B2NP in P-6m2, at 4 GPa / GLLB-SC / hole mass (harmonic mean over directions): 0.091 m_e
In2PBr, 2D form, isotropic in-plane strain of -1.2% / HSE06@PBE / electron affinity: 5.08 eV
face-centered cubic Pd / r2SCAN / volume: 15.0 Å³ per atom [experimental value: volume 14.71 Å³/atom (diffraction)]
InB5P6 in #38 / PBE+D3(BJ) / density: 2.916 g/cm³ / mean distance to the nearest neighbour: 1.898 Å / lattice constant a: 6.837 Å / lattice constant b: 3.297 Å / lattice constant c: 17.92 Å / mean distance from the In site to its 3 nearest neighbours: 2.281 Å